Computed values

compound; symmetry; method; volume per atom [Å3/atom]; lab value
GeNiV; P63/mmc, No. 194; r2SCAN meta-GGA; 13; -
Au2Ga2LaSc; P-3m1, No. 164; r2SCAN meta-GGA; 21; -
Br9Nb3Rb2; C2/m, No. 12; r2SCAN+rVV10; 30; -
AmO9Ta3; P21/m, No. 11; r2SCAN meta-GGA; 13; -
Cl6IrZn; C2, No. 5; r2SCAN+rVV10; 22; -
CuMgSe2; P3m1, No. 156; r2SCAN meta-GGA; 23; -
C5H5Br2N; Pca21, No. 29; r2SCAN+rVV10; 13; volume 13.59 Å³/atom (293 K, diffraction)
HfIr4TiZn2; P4/mmm, No. 123; r2SCAN meta-GGA; 15; -